Calculated properties

SrZn2P2 (P-3m1) | GW (G0W0 from r2SCAN) | calculated band gap 1.67 eV [measured: optical gap 1.7 eV (an indirect gap, at an unstated temperature, from a diffuse-reflectance Tauc plot, on a powder)]
Rb3ScPa2Te6 (C2/m) | hybrid DFT (HSE06) | calculated band gap 0.00 eV